First-principles data

r2SCAN+rVV10 predicts that ordered MoS0.5Se1.25Te0.25 [P3m1] (keeping the Ti4S2Se5Te lattice) has a near-Fermi-level density of states (DOS, window half-width ≈ 0.4 eV) of 0.638 states/eV per atom.

B3LYP gives gadolinium fluorosulfide (GdSF) [P4/nmm] a total magnetic moment per atom of 2.33 Bohr magnetons per atom.

DFT (r2SCAN) gives LaGaSe2 (lanthanum gallium selenide) [P21] ((001)-plane biaxial strain: +2%) a lowest optical phonon frequency at Γ (imaginary shown as negative) of 62.41 cm^-1.

RPA@r2SCAN predicts that HgBiAs [R3m] (remark: doubtful: it includes the strain energy of another functional's geometry) has a ΔEf of 0.11 eV/atom.

PET-MAD-S 1.6 (machine-learned potential) gives Ba4SnP (barium tin phosphide) [P4/mmm] an arithmetic mean of the Voigt and Reuss shear moduli of 9.10 GPa, a Young's modulus E in the Hill approximation of 24.47 GPa, a second-order elastic constant C11 of 39.00 GPa, a second-order elastic constant C12 of 24.20 GPa, a second-order elastic constant C13 of 15.01 GPa and a second-order elastic constant C33 of 50.36 GPa.

vdW-DF2 gives the W-Mo-Pd compound W2MoPd [P4/mmm] a volume of 16.9 Å³/atom.

r2SCAN+rVV10 predicts that SnHgSe2 (tin mercury selenide) [R3m] has a lowest optical phonon frequency at Γ (imaginary shown as negative) of 25.34 cm^-1.

PET-OMat-S (machine-learned potential) gives the Hf-Zr-Ga compound Hf2ZrGa3 [Cmmm] a ΔEf of -0.44 eV/atom.

DFT (PBEsol) gives Ru2GeSb [Pmc21] a θD^el of 372.4 K.

DFT (PBEsol) predicts that ordered Na0.5Cs0.5CaCl3 [R3] (keeping the NaSr2CsCl6 lattice) has a ⟨ε∞⟩ of 2.599, a directionally averaged long-wavelength refractive index of 1.612 and a birefringence (ne − no) of -0.002.

MACE-MPA-0 (machine-learned potential) predicts that the Mg-W-Cu compound Mg2WCu3 [P4/mmm] has a bulk elastic modulus of 114 GPa.

DFT (PBEsol) gives rutile tin dioxide ((100)-plane biaxial strain: +2%) an elastic strain energy of 7.492 meV per atom and a ⟨σ∥⟩ (tension positive) of 5.038 GPa.

DFT (r2SCAN) gives CsSrP (cesium strontium phosphide) [R-3m] a density of 3.440 g/cm³, an average nearest-neighbor distance of 3.197 Å, a lattice parameter along the a axis of 5.758 Å, a c-axis length of 25.38 Å and a Cs-site bond length averaged over the 6 nearest neighbours of 3.492 Å.

DFT (PBEsol) predicts that AuRhS2 (gold rhodium sulfide) [R-3m] has a calculated band gap of 0.65 eV.

DFT (LDA) gives MgNiO2 (magnesium nickel oxide) [I41/amd] (remark: not the ground state) a near-Fermi-level density of states (DOS, window half-width ≈ 0.2 eV) of 0.457 states/eV per atom, a degree of spin polarisation around EF of 12.45 % and a largest local spin magnetic moment μ_spin of 0.770 Bohr magnetons.

MACE-MPA-0 (machine-learned potential) gives B19 VPt [Pmma] a volume of 14.3 Å³/atom. When VPt (P4/mmm) is measured, the volume is 14.08 Å³/atom (diffraction).

PET-MAD-S 1.6 (machine-learned potential) gives RbKCd2Cl4Br2 [I4/mmm] a bulk elastic modulus of 33 GPa.

BLYP gives Ca4OS3 [Pmn21] (+1.2% [100]/[010] shear strain) an elastic strain energy of 0.053 meV per atom and a shear stress component of 0.054 GPa.

DFT (r2SCAN) predicts that Na2SnSTe2 [P3m1] (remark: doubtful) has a near-Fermi-level density of states (DOS, window half-width ≈ 0.2 eV) of 0.518 states/eV per atom.

WC gives La3Ge (lanthanum germanide) [I4/mmm] (keeping the La3Sn lattice) a near-Fermi-level density of states (DOS, window half-width ≈ 0.2 eV) of 1.273 states/eV per atom and an average Fermi velocity of 3.750 10⁵ m/s.

DFT (r2SCAN) predicts that Ag3CuCl4 (silver copper chloride) [I-42m] has a volume of 24.6 Å³/atom.

hybrid DFT (HSE06) predicts that Li3O [P-31m] has a volume of 14.6 Å³/atom.

hybrid DFT (HSE06) predicts that the Ti-Pd-Zn compound TiPd5Zn [P4/mmm] has a lowest optical phonon frequency at Γ (imaginary shown as negative) of 93.14 cm^-1.

RPA@r2SCAN predicts that HfVSi2C4 [P3m1] has a ΔEf of -0.05 eV/atom.

DFT (r2SCAN) predicts that ordered ScGa0.5Al0.5 [Pmma] has a ΔEf of -0.57 eV/atom.

hybrid DFT (HSE06) predicts that LiCuGa2Se2S2 [C2] has a lowest optical phonon frequency at Γ (imaginary shown as negative) of 74.76 cm^-1.

DFT (LDA) predicts that VInSbF6 [P3] (+2% biaxial strain in the (0001) plane, other dimensions held) has a total magnetic moment per atom of 0.33 Bohr magnetons per atom.

DFT (LDA) predicts that Ag2CdGeSe3Te [Cm] ((010)-plane biaxial strain: +0.8%) has an elastic strain energy of 0.821 meV per atom and a ⟨σ∥⟩ (tension positive) of 0.654 GPa.

DFT (r2SCAN) predicts that orthorhombic lanthanum tantalate (biaxially strained by +3% in the (100) plane, cell otherwise fixed) (remark: without LO-TO splitting) has a highest Γ-point phonon frequency of 810 cm^-1. In the lab, unstrained LaTaO4 (P21/c) shows a highest zone-centre phonon of 832 cm⁻¹ (polycrystal, 97.5% dense, infrared reflectivity fit).

r2SCAN+SOC predicts that PbCdSn2Se4 [P2/m] (+0.75% uniaxial strain along [100]) has a calculated band gap of 0.00 eV.

r2SCAN-L gives the Ir-Cu-Al compound IrCu2Al [P2/m] a near-Fermi-level density of states (DOS, window half-width ≈ 0.2 eV) of 0.362 states/eV per atom and an average Fermi velocity of 6.150 10⁵ m/s.

LDA+SOC gives AgCd2InSe2S2 [Fmm2] (keeping the NaCd2InSe2S2 lattice) (remark: doubtful: the gap is so narrow that the bands may be crossed or inverted) a calculated smallest direct gap of 0.088 eV.